{"compound": "BaMnGe", "space_group": "#129", "method": "PBEsol+SOC", "DOS within ~0.2 eV of EF [states/eV per atom]": 0.948, "maximum atom-resolved spin moment [Bohr magnetons]": 3.478, "largest orbital moment magnitude on any atom [Bohr magnetons]": 0.019, "measured": "ordered moment 3.7 μB (powder, for Mn, neutron diffraction)"}
{"compound": "SrPd2Sn2", "space_group": "#139", "method": "rev-vdW-DF2", "average volume per atom [A^3/atom]": 24.8}
{"compound": "PtPbS", "space_group": "Pca21", "method": "SCAN", "DOS within ~0.4 eV of EF [states/eV per atom]": 0.100}
{"compound": "B2PAs", "space_group": "#122", "system": "-4.5% uniaxial strain along [110]", "method": "r2SCAN+D3(BJ)", "remark": "doubtful", "mean clamped-ion dielectric constant": 9.123, "orientationally averaged refractive index in the long-wavelength limit": 3.020}
{"compound": "La2Co4Ge3As", "space_group": "#38", "system": "on the lattice of La2Co4Sb3As", "method": "HSE", "remark": "doubtful: it relaxed to a cell whose proportions differ from the given one's by over 8%", "DOS within ~0.2 eV of EF [states/eV per atom]": 0.235, "spin polarization ratio near the Fermi energy [%]": 2.27, "maximum atom-resolved spin moment [Bohr magnetons]": 1.970}
{"compound": "BaCuSn3", "space_group": "I4mm", "system": "-0.5% biaxial strain in the (100) plane", "method": "GGA-PBEsol", "DOS within ~0.2 eV of EF [states/eV per atom]": 0.270, "strain energy [meV atom⁻¹]": 0.389, "direction-averaged in-plane stress σip (positive for tension) [GPa]": -0.406}
{"compound": "CsKPdC2", "space_group": "P3m1", "method": "GGA-PBEsol", "lowest optical-branch frequency at the BZ center (negative for an imaginary mode) [cm^-1]": 34.86}
{"compound": "YSi2NbO8", "space_group": "#82", "method": "r²SCAN", "lowest optical-branch frequency at the BZ center (negative for an imaginary mode) [cm^-1]": 178.6, "orientation-averaged phonon thermal conductivity at room temperature [W/(m·K)]": 10.49, "κph(300 K) perpendicular to the c axis [W/(m·K)]": 12.16, "lattice thermal conductivity in the c direction at room temperature [W/(m·K)]": 7.164, "average lattice thermal conductivity of the isotopically pure crystal at room temperature [W/(m·K)]": 10.51}
{"compound": "copper cadmium germanium selenide", "space_group": "#121", "system": "on the lattice of Cu2CdSnSe4", "method": "HLE17", "calculated band gap [eV]": 0.29, "measured": "unstrained Cu2CdGeSe4 (tetragonal stannite, I-42m): band gap 1.2 eV (single crystal, 300 K, optical absorption)"}
{"compound": "CaLaPdCu", "space_group": "Amm2", "method": "r²SCAN", "remark": "without LO-TO splitting", "highest phonon wavenumber at q = 0 (without LO–TO splitting) [cm^-1]": 179}
{"compound": "ScIr2In", "space_group": "#123", "method": "GGA-PBEsol", "bulk modulus B [GPa]": 195}
{"compound": "Na2CdBr4", "space_group": "#65", "method": "GGA-PBEsol", "calculated band gap [eV]": 3.13}